Calculated properties

Task: estimate the HSE06 result for Cs3AgTe2 (space group R-3c).
Answer: computed least direct gap 2.71 eV

Task: estimate the HSE06 result for β-PtI2 (space group P21/c).
Answer: computed band gap 2.07 eV

Task: estimate the r2SCAN result for Rb2GeH6 (space group Fm-3m).
Answer: formation energy -0.09 eV/atom

Q: What does r2SCAN give for Ba3In2Pb2 (space group Immm)?
A: The density is 6.34 g/cm³, the cohesive energy is 3.07 eV/atom and the states at Fermi level is 0.355 per eV per atom.

Q: What does PBEsol give for CsHSO4 (space group P1)?
A: The volume is 16.2 Å³/atom.
Experimentally, CsHSO4 (P21/c) has a volume of 16.34 Å³/atom (diffraction).

Q: What does DD-RSH-CAM with spin-orbit coupling give for BiSiS3 (space group R-3)?
A: The computed excess of the least direct gap over the band gap by DD-RSH-CAM is 0.00 eV.

Q: What does r2SCAN, harmonic give for LiNbN2 (space group R-3m)?
A: The lowest optical phonon at Γ (negative if imaginary) by r2SCAN is -97 cm⁻¹, the highest phonon at Γ without the LO shift by r2SCAN is 670 cm⁻¹, the lowest phonon among the waves that double the cell (negative if imaginary) by r2SCAN is -118 cm⁻¹, the most imaginary phonon (negative, or 0 if there is none) by r2SCAN is -118 cm⁻¹ and the top of the phonon spectrum by r2SCAN is 707 cm⁻¹.

Task: estimate the r2SCAN result for CoVMoO6 (space group P-421m).
Answer: volume 10.3 Å³/atom